Relaxed structures from a DFT study of cubic ZnS (F-43m) with Al on 6.25% of the Zn sites (1.6×10²¹ cm⁻³); periodic array of neutral dopants, at the undoped r2SCAN lattice

They can include metastable forms, forms that only their symmetry keeps from distorting, and reference structures, such as a clean host or a free molecule. Many lattices were held, and may come from another functional.

A doped cell (AlZn15S16), relaxed in r2SCAN on the undoped crystal's lattice:
{"group": "I-43m", "cell": {"a": 10.78}, "sites": [["Al", "2a", 0, 0, 0], ["S", "8c", 0.122, 0.122, 0.122], ["S", "24g", 0.1245, 0.3745, 0.3745], ["Zn", "6b", 0, 0, 0.5], ["Zn", "24g", 0.0026, 0.2511, 0.7489]]}
